Computed values

Sn2CaSrO6 (P4/mmm) was studied in DD-r2SCANH, where its theoretical energy gap equals 4.5 eV. HfTe5 (Cmcm) (-1.5% uniaxial strain along [100]) was studied in LDA, where its theoretical energy gap equals 0.0 eV. In experiments on unstrained HfTe5 (Cmcm), the band gap is 0.03 eV (single crystal, 185 K, ARPES). SbTaO4 (Cmc21) was studied in rMGGAC, where its theoretical energy gap equals 3.1 eV. As measured, SbTaO4 (Pna21) has a band gap of 3.7 eV (powder, diffuse reflectance). GaZnLa (Ima2) was studied in LDA, where its theoretical energy gap equals 0.0 eV.